DFT results

Crystal  Symmetry  System  Functional  Remark  Result  lab value
low cristobalite (silicon(IV) oxide)  -  -  WC  -  volume 15.0 Å³/atom  volume 14.35 Å³/atom (diffraction)
Ba2BiTaO6  C2/m, #12  -  DFT-PBE  -  lattice constant a 10.56 Å; lattice constant b 6.107 Å; lattice constant c 6.166 Å; density 7.774 g/cm³; mean distance to the nearest neighbour 2.193 Å; β of the conventional cell 125.2 °  -
Ba2ZrTiO6  P4/mmm, #123  +1% equibiaxial strain in (100)  DFT-PBEsol  -  lowest optical phonon at the zone centre (negative if imaginary) -307.2 cm⁻¹  -
NaLaHf2O6  I-42m, #121  -  SevenNet-l3i5 (machine-learned potential)  without LO-TO splitting  top optical phonon 801 cm-1  -
HfW2TiO8  Cmm2, #35  -  PET-OMAD-S (machine-learned potential)  without LO-TO splitting  top optical phonon 756 cm-1  -
TaNb2WO8  P-1, #2  -3% strain applied along the [010] axis  DFT-PBEsol  -  volume 11.3 Å³/atom  -
NaBiHf2O6  R3  -  DFT-r2SCAN  -  density 8.485 g/cm³; mean distance to the nearest neighbour 2.110 Å; lattice constant a 5.699 Å; lattice constant c 14.30 Å; mean distance from the Hf site to its first shell of neighbours 2.066 Å  -
K2BaSi4  Ima2  -  r²SCAN+D4  -  hole mass (harmonic mean over directions) 1.113 m_e  -
hexagonal close-packed caesium  -  -  MS2  -  density of states within about 0.2 eV of the Fermi level 1.245 states/eV per atom; mean Fermi velocity 5.504 10⁵ m/s  -
FeNiB2  P21/m  +1.5% uniaxial strain along [100], other dimensions held  DFT-PBEsol  -  energy relative to the unstrained cell 2.636 meV/atom; uniaxial stress, positive in tension 7.178 GPa  -
antiperovskite NiFe3N  -  -  DFT-PBEsol  -  net moment 1.53 μB/atom  saturation moment per atom 1.43 μB (powder)
TaWC2  R-3m  -  PET-OMat-S (machine-learned potential)  -  energy of formation -0.19 eV/atom  -